DFT results

Calculations on NiFe2TiO6 [No. 146] with HSE06 hybrid DFT yield a largest atomic spin magnetic moment of 4.116 μB.
With HISS, we obtain for HfTiV2Se2Te6 [No. 1] a largest atomic spin magnetic moment of 1.944 μB.
With r2SCAN meta-GGA, we obtain for GdCdAsO [No. 129] (-2.4% isotropic strain within the (001) plane) a largest atomic spin magnetic moment of 6.752 μB, a strain energy E_s of 13.15 meV/atom and an avg. in-plane stress (+ = tension) of -4.657 GPa.
Calculations on distrontium iridium tetroxide (Sr2IrO4) [No. 123] with r2SCAN meta-GGA yield a largest atomic spin magnetic moment of 1.681 μB. Measurements on Sr2IrO4 (single-layer Ruddlesden-Popper, tetragonal, I41/acd) find an ordered moment of 0.29 μB (for Ir, neutron powder diffraction).